PBE+U predicts that LiFeRhO4 in Imma has a magnetic moment per atom of 0.57 μB/atom.
PBEsol gives a 2D slab of VReS4 a calculated minimum vertical band gap of 1.422 eV.
r2SCAN+D3(BJ) gives TaReSn2S8 in Pmm2 a calculated Eg of 0.00 eV.
MACE-MPA-0 (machine-learned potential) predicts that In3Ga2N4As in R3m has a lowest optical phonon frequency at Γ (imaginary shown as negative) of 45.62 1/cm.
r2SCAN predicts that Mo6C5 in C2/m has a mass per unit volume of 8.803 g cm⁻³, a mean distance to the closest neighbouring atom of 2.135 Å, an a of 5.276 Å, a lattice parameter b of 9.147 Å, a c of 5.265 Å and an angle between the a and c axes of the conventional cell of 109.3 degrees.
r2SCAN gives Co3Ag in Pmmm a density of states within about 0.2 eV of the Fermi energy of 0.895 states/eV per atom, a mean Fermi speed of 3.452 10⁵ m/s, a spin polarization around the Fermi energy of -69.05 % and a max. atomic spin moment ms of 1.933 Bohr magnetons.
PBE predicts that MnP-type PtSi (+1.5% [001]/[100] shear strain) has a density of states within about 0.2 eV of the Fermi energy of 0.235 states/eV per atom, an E_strained − E_unstrained of 0.963 meV per atom and a tangential stress of 1.345 GPa.
PBEsol gives Mg2ZnO3 in C2/m (biaxially strained by -3% in the (001) plane) a static dielectric constant κ of 13.3.
PBEsol gives a sheet of NiIBr (remark: doubtful) an EA of 4.75 eV.
r2SCAN gives ordered W0.25Mo0.75 in R-3m a density of states within about 0.2 eV of the Fermi energy of 0.519 states/eV per atom and a mean Fermi speed of 7.979 10⁵ m/s.
HSE06@PBE predicts that Ag2ClI in R-3m has a calculated minimum vertical band gap of 1.594 eV.
Experimentally, ZrC (Fm-3m) has a bulk modulus of 227.9 GPa (NaCl type). AM05 predicts that rocksalt ZrC has a bulk elastic modulus of 236 GPa.
Experimentally, ZrAg (P4/nmm) has a = 3.471, c = 6.603 Å (B11). PBE predicts that B11 ZrAg in P4/nmm has an a of 3.494 Å, a c of 6.649 Å, a mass per unit volume of 8.144 g cm⁻³ and a mean distance to the closest neighbouring atom of 2.927 Å.
r2SCAN+D3(BJ) predicts that SrZrO2Se in P4/mmm has a mean atomic volume of 18.8 Å3/atom.
SevenNet-0 (machine-learned potential) gives In3PSb2 in I-4m2 an E_f of -0.11 eV per atom.
LDA gives Ta2S5 in Pbam an electron effective mass m* of 0.43 mₑ.
Experimentally, SrS (Fm-3m) at ambient pressure has a band gap of 4.1 eV. GW (G0W0 from PBE) predicts that NaCl-type SrS (under 6 GPa) has a calculated Eg of 3.71 eV.
Measurements on GaAs (F-43m) at ambient pressure find a volume of 22.59 Å³/atom (diffraction). SevenNet-l3i5 (machine-learned potential) predicts that GaAs in P6_3/mmc (under 8 GPa) has a mean atomic volume of 18.0 Å3/atom.
PBEsol gives ordered Hf0.5Ti0.5B in Pmc2_1 (biaxially strained by -4.5% in the (001) plane) a density of states within about 0.2 eV of the Fermi energy of 0.494 states/eV per atom, an E_strained − E_unstrained of 75.34 meV per atom and a direction-averaged in-plane stress σip (positive for tension) of -24.64 GPa.
r2SCAN+rVV10 predicts that NiN6H12O4 in C2/m (+2.4% strain applied along the [010] axis) has a magnetic moment per atom of 0.09 μB/atom.
Measurements on unstrained AlSb (F-43m) find a highest zone-centre phonon of 319 cm⁻¹ (infrared reststrahlen reflectivity). PBE predicts that AlSb in Pmmn (biaxially strained by +1.6% in the (100) plane) (remark: without LO-TO splitting) has a top zone-centre optical mode of 189 1/cm.
PBEsol predicts that a 2D slab of ordered MoSe1.75S0.25 (in-plane εxx = εyy = -1%) has a directionally averaged hole effective mass (harmonic mean) of 0.670 mₑ, an E_strained − E_unstrained of 3.325 meV per atom and a mean normal membrane stress (tension positive) of -1.599 N/m.
PBE gives nickeline (NiAs) (under 5 GPa) a relative volume variation of -3.465 %.
MACE-MPA-0 (machine-learned potential) predicts that cubic CaTiO3 in Pm-3m (remark: without LO-TO splitting) has a top zone-centre optical mode of 562 1/cm.